{"formula": "Sn", "sg": "P4/nmm, #129", "experiment": "Sn (I41/amd): volume = 27.05 Å³/atom (diffraction)", "xc": "r2SCAN", "remark": "doubtful", "volume per atom [A^3/atom]": 28.5}
{"formula": "AlO₃Y", "sg": "Imma, #74", "experiment": "AlO3Y (perovskite, Pnma): formation enthalpy = -1813.4 kJ/mol (298 K)", "xc": "PBEsol", "heat of formation [eV atom⁻¹]": -3.41}